| formula | symmetry | case | measured | theory | calculated bandgap [eV] |
|---|---|---|---|---|---|
| B1 InN | - | (110) surface plane, 11.5-Å-thick slab | InN (phase not stated): band gap 0.7 eV (298 K, low doping, approximate) | r²SCAN | 0.0 |
| InAlSc2N4 | Pmm2, no. 25 | - | - | HSEsol | 2.3 |
| FeSi-type RuSi | - | (001) surface plane, 11.8-Å-thick slab | bulk RuSi (P213): band gap 0.31 eV (activated resistivity) | HSE06 | 0.0 |
| Cd5MgO6 | P31m, no. 157 | - | - | HSE06@PBE | 1.5 |
| AlB2N3 | Cmc2_1, no. 36 | - | - | HSE06@PBE | 6.3 |
| LuCl3 | C2/m | - | - | r²SCAN | 5.3 |
| PbGe3STe2Se | Pm, no. 6 | - | - | HSE06@PBE | 0.5 |
| zinc blende AlP | - | - | band gap 2.45 eV (zincblende, 298 K, indirect) | GW (G0W0 from PBE) | 2.4 |
| Cu3Al2 | C2/m | (001) surface, 8.5 Å film | bulk Cu3Al2 (δ): band gap 0 eV (metallic, no gap) | PBE | 0.0 |
| wurtzite CdTe | - | (11-20) surface plane, 4.7-Å-thick slab | CdTe (P63mc): band gap 1.47 eV (film, UV-Vis absorption) | PBE+D3(BJ) | 2.4 |
| Ga2S2Te | I4_1md, no. 109 | - | - | HSE06@PBE | 2.9 |
| rhombohedral In2O3 | - | - | optical gap 3.7 eV (corundum (α)) | r²SCAN+D3(BJ) | 1.9 |
| InSbTe3 | R3m | sheet, 3 layers | - | rev-vdW-DF2 | 0.0 |
| CaBe2Ge2-type Ni2ThP2 | - | - | - | PBEsol | 0.0 |
| Al2In2BAs5 | Cm, no. 8 | - | - | HSE06@PBE | 1.1 |
| TiZrO4 | P2/c, no. 13 | - | TiZrO4 (alloy, Pbcn): band gap 3.65 eV (diffuse reflectance at room temperature) | LDA | 2.7 |